## SrCu2O2 in I41/amd
rigid-ion Morse (force field) results
remark: doubtful: it relaxed to a cell whose proportions differ from the given one's by over 8%
volume: 13.7 Å³/atom

## Li₂NbO₆Ta in R3, biaxial ε∥ = +0.8%, (0001) plane
DFT (PBEsol) results
volume: 10.6 Å³/atom

## ordered Hf₀.₇₅Ti₀.₂₅O₂ in P-4m2
DFT (PBEsol) results
volume: 10.6 Å³/atom

## CoZn4O5 in P3m1
PBE+U results
volume: 12.4 Å³/atom

## TiNbN2 in P-6m2
PET-OMAD-S (machine-learned potential) results
volume: 9.9 Å³/atom

## C₂Ge₂Si₃Zr in P3m1, P = 10 GPa
DFT (PBEsol) results
volume: 13.8 Å³/atom

## CuAu-ordered Ga₀.₅Al₀.₅As, uniaxial strain ε = -1.5% along [100]
r²SCAN+D4 results
volume: 22.4 Å³/atom

## KLiN₂Zr in P-4m2
DFT (PBE) results
volume: 17.9 Å³/atom

## In₂Ni in I4/mmm
DFT (PBE) results
volume: 19.6 Å³/atom

## alpha-magnesium sulfate, uniaxial strain ε = -1.5% along [010]
PET-MAD-S 1.6 (machine-learned potential) results
volume: 10.9 Å³/atom
expt.: unstrained MgSO4 (Cmcm): volume 10.96 Å³/atom (4 K, diffraction)

## AlB₃N₄ in Pmm2, P = 3 GPa
GFN1-xTB (tight binding) results
volume: 9.8 Å³/atom

## HfO₈TiZr₂ in Amm2
DFT (PBEsol) results
volume: 10.7 Å³/atom